According to GLLB-SC, a two-dimensional crystal of tin monoselenide (SnSe) (biaxial in-plane strain ε = +1.5%) has a calculated band gap of 1.91 eV.
According to SCAN, Pb11Bi (Pmm2) (+1.6% uniaxial strain along [001]) has a calculated band gap of 0.00 eV.
At the DFT-r2SCAN level, a two-dimensional crystal of thallium(I) iodide (TlI) (biaxial in-plane strain ε = +3%) shows a calculated band gap of 3.32 eV.
At the DFT-r2SCAN level, La2Mn3AuSi4 (P-4m2) shows a calculated band gap of 0.00 eV.
At the GW (G0W0@PBEsol) level, Ca2ZnN2 (I4/mmm) shows a calculated band gap of 1.64 eV. In the lab, Ca2ZnN2 (I4/mmm) shows an optical gap of 1.6 eV (roughly, an indirect gap, at 300 K, by diffuse reflectance, on a polycrystal).
At the PBE0 level, ordered Ge0.5Si0.5O2 (I-4) shows a calculated band gap of 7.23 eV.
According to HSE06@PBE, CsBaI3 (Pnma) (-0.75% uniaxial strain along [001]) has a calculated band gap of 4.71 eV.
At the HSE06@PBE level, rutile GeO2 (P42/mnm) (+3% biaxial strain in the (001) plane, other dimensions held) shows a calculated band gap of 2.45 eV. Measurements on unstrained GeO2 (rutile, P42/mnm) find an optical gap of 5.35 eV (direct-allowed transition).
According to DFT-HSE06, RbLuSe2 (R-3m) (under uniaxial strain of +1.5% in the [0001] direction) has a calculated band gap of 2.88 eV.
At the DFT-PBEsol level, FeSi-type RuGe (remark: doubtful: the gap is so narrow that the bands may be crossed or inverted) shows a calculated band gap of 0.14 eV. In the lab, it shows a band gap of 0.15 eV (B20 cubic, ceramic, electrical resistivity).
At the GW (G0W0@LDA) level, LiH (Fm-3m) (+1.6% uniaxial strain along [111]) shows a calculated band gap of 4.64 eV.
At the DFT-HSE06 level, wurtzite AlAs (P63mc) shows a calculated band gap of 2.40 eV. As measured, AlAs (F-43m) has a band gap of 2.2 eV (0 K).